How well do first-principles methods describe C2H5BrN6PbS (P21/c)?

Volume
- expt.: 12.84 Å³/atom (293 K, diffraction)
- calculated, r²SCAN+rVV10: 12.58 Å³/atom